Calculated properties

Mg6Ir16Si7 (space group Fm-3m, #225) was studied in a learned potential, on a structure that the potential relaxed and DFT didn't, where its mean atomic volume of the structure optimised with a machine-learned potential and not with DFT equals 14.10 Å^3/atom, its ΔE_f with both energy and relaxation from an ML potential instead of DFT equals -0.432 eV/atom and its ML-potential decomposition energy (negative if stable, structure relaxed by the potential and not by DFT) equals 117 meV atom⁻¹. Within r²SCAN, LiAlC(10-10) (space group P63mc, #186) (remark: may be polar) is found to have an E_surf of 1.92 J/m². Co2VGa (space group Fm-3m) was studied in r2SCAN, from the Fermi surface, where its mean free-carrier plasma frequency ω_pl equals 2.81 eV. HfN (space group P63/mmc, #194) was studied in r2SCAN+rVV10, where its net magnetization equals 0.00 μB per atom. ordered GeSe1.5S0.5 (space group I41/acd, #142) was studied in r2SCAN+rVV10, where its E_f equals -0.31 eV/atom. In the lab, CaPd3O4 (cubic NaPt3O4-type, Pm-3n) shows a band gap of 0.25 eV (ceramic, transport measurements). Within r2SCANh, CaPd3O4 (space group Cmmm) is found to have a calculated VBM–CBM gap of 1.22 eV. Within HSE, LiCuZnGeS4 (space group Pc, #7) is found to have a calculated VBM–CBM gap of 2.94 eV. Within r2SCAN+rVV10, Ta4Se2S5 (space group R3) is found to have a net magnetization of 0.00 μB per atom. Within r²SCAN, MgPtAl2O6 (space group P-1, #2) is found to have a theoretical density of 6.42 g/cm^3, an energy above the convex hull of competing phases of 57 meV atom⁻¹ and a crystal binding energy relative to isolated atoms of 5.57 eV/atom. As measured, CoCr2O4 (Fd-3m) has a saturation moment per atom of 0.0257 μB (spinel, 4 K). Within HSE, cochromite (CoCr2O4) is found to have a net magnetization of 0.43 μB per atom. Within HSE, CrVO4-type InPO4 (space group Cmcm) (carriers: electrons) is found to have a HSE06 electron effective mass along the lightest direction of 0.39 m0, a m_e* (HSE06, heaviest direction) of 0.41 m0, an assured HSE06 electron DOS effective mass of 0.39 m0, an electron Fermi-surface complexity factor calculated with the HSE06 hybrid functional of 1, an assured electron complexity factor (HSE06) of 1 and a HSE06 minimum same-k energy spacing from the lowest conduction band to the next near the conduction band minimum (up to 5 eV) of 3.65 eV. TaSbO4 (space group P-1) was studied in r²SCAN, where its E_f equals -2.38 eV/atom. Within r²SCAN, TaNi5PdTe2 (space group C2/m) is found to have a shear modulus μ of 33 GPa and a Young's modulus E of 91 GPa. Within G0W0@r2SCAN, RbTaNb2O8 (space group P2/c) is found to have a one-shot GW band gap of 5.68 eV. CsTa8B2Te8 (space group P422) was studied in r²SCAN, where its net magnetization equals 0.00 μB per atom. Mg9Zn2GaSe12 (space group Cm) was studied in r2SCAN, without spin-orbit coupling, averaged at 300 K, over all directions, where its average hole effective mass equals 1.61 m0.